DFT results

Task: estimate the DFT (PBEsol) result for In2AuCo (space group Cmmm) ((100)-plane biaxial strain: +3%) (remark: doubtful: the average over energy may be far from the value at the Fermi level itself, and can even change the other way).
Answer: density of states N(E) averaged over approximately EF ± 0.4 eV 0.694 states/eV per atom and spin polarization P close to the Fermi level -43.78 %

Task: estimate the BLYP result for NiPtIr2Si4 (space group Pm).
Answer: density of states N(E) averaged over approximately EF ± 0.2 eV 0.212 states/eV per atom

Q: What does DFT (PBEsol) give for B2 YMg (space group Pm-3m)?
A: The density of states N(E) averaged over approximately EF ± 0.2 eV is 1.260 states/eV per atom, the mean Fermi velocity ⟨vF⟩ is 3.026 10⁵ m/s, the polycrystalline shear modulus in the Voigt-Reuss-Hill approximation is 21.20 GPa, the Hill-averaged Young's modulus is 54.71 GPa, the C11 is 53.95 GPa and the C12 is 38.34 GPa.
Measurements on it find a shear modulus of 26.8 GPa (Voigt average from measured stiffnesses), a C11 of 53.3 GPa and a C12 of 36.4 GPa.

Task: estimate the DFT (PBEsol) result for PtZrSi (space group Pnma) (+2.25% [100]/[001] shear strain).
Answer: theoretical VBM–CBM gap 0.0 eV

Task: estimate the r2SCAN meta-GGA result for Pd2Pt2GeSi3 (space group Pm) (uniaxially strained by -3.6% along [100], zero transverse strain).
Answer: average nearest-neighbour interatomic distance 2.412 Å, min. Pt–1NN distance 2.395 Å and maximum distance from Pt to its first-shell neighbors 2.979 Å

Task: estimate the MACE-MPA-0 (machine-learned potential) result for NiSn (space group Pnma).
Answer: average volume per atom 17 Å^3/atom
When NiSn (P63/mmc) is measured, the volume is 18.18 Å³/atom (diffraction).

Q: What does PBE0@PBE give for ZrCl4 (space group P2/c)?
A: The theoretical lowest direct bandgap is 5.971 eV.

Q: What does DFT (PBEsol) give for V2SiN2S2 (space group P-6m2) ((0001)-plane biaxial strain: -0.8%)?
A: The strain energy is 2.450 meV/atom and the mean in-plane normal stress in the tension-positive convention is -4.357 GPa.

Task: estimate the AM05 result for CSi7 (space group Amm2) (uniaxial strain ε = +0.5% along [010]).
Answer: density of states N(E) averaged over approximately EF ± 0.2 eV 0.106 states/eV per atom

Q: What does rSCAN give for Si4CGe3 (space group Amm2) (uniaxial strain ε = +1% along [010])?
A: The density of states N(E) averaged over approximately EF ± 0.2 eV is 0.090 states/eV per atom.

Task: estimate the DFT (PBEsol) result for In3PAsSb (space group P3m1) (+4.5% shear strain between [1-100] and [0001]).
Answer: strain energy 3.935 meV/atom and shear stress τ 0.953 GPa

Task: estimate the r2SCAN+rVV10 result for AlB2N3 (space group C2/m).
Answer: ΔEf -1.1 eV per atom

Q: What does PET-OMAD-S (machine-learned potential) give for TaWAs2 (space group Pmm2) (-1.5% uniaxial strain along [001])?
A: The strain energy is 1.910 meV/atom and the stress along the uniaxial loading direction (positive for tension) is -2.526 GPa.

Task: estimate the DFT (PBEsol) result for MgGeO3 (space group Cm) (remark: doubtful).
Answer: mh* (harmonic average over directions) 3.899 m_e

Task: estimate the PBE0@PBE result for ordered Sn0.25Si0.75O2 (space group C2) (under an applied pressure of 6 GPa).
Answer: theoretical lowest direct bandgap 5.955 eV

Task: estimate the GW (G0W0 from PBE) result for AuRbSe (space group Cmcm) ((001)-plane biaxial strain: +3%).
Answer: theoretical lowest direct bandgap 3.153 eV

Q: What does rSCAN give for MgSiSb2 (space group P4/mmm)?
A: The density of states N(E) averaged over approximately EF ± 0.2 eV is 0.500 states/eV per atom.

Task: estimate the CHGNet 0.3.0 (machine-learned potential) result for cubic perovskite NbKO3 ((001) biaxial strain, ε∥ = +2%, ε⊥ = 0).
Answer: strain energy 13.62 meV/atom and mean in-plane normal stress in the tension-positive convention 7.861 GPa

Task: estimate the MS2 result for a sheet of TaMoSe4 (remark: doubtful: it includes the strain energy of another functional's geometry).
Answer: ΔEf -0.7 eV per atom

Task: estimate the PBE+U result for MnRhSr2O6 (space group P-3m1).
Answer: highest spin moment of any atom 3.030 μ_B

Q: What does DFT (PBE) give for Ge6SiO8 (space group P63mc) (remark: doubtful: it includes the strain energy of another functional's geometry)?
A: The ΔEf is -1.4 eV per atom.

Task: estimate the DFT (PBE) result for olivine MnLiPO4 ((001)-plane biaxial strain: +1.2%).
Answer: net spin moment 0.7 μ_B/atom

Q: What does DFT (PBEsol) give for In3GaN4 (space group C2/m) (-0.8% biaxial strain in the (001) plane)?
A: The theoretical VBM–CBM gap is 0.3 eV.

Task: estimate the MACE-MPA-0 (machine-learned potential) result for Cr3Ge (space group Pm-3m) ((111)-plane biaxial strain: -2.25%).
Answer: average volume per atom 12 Å^3/atom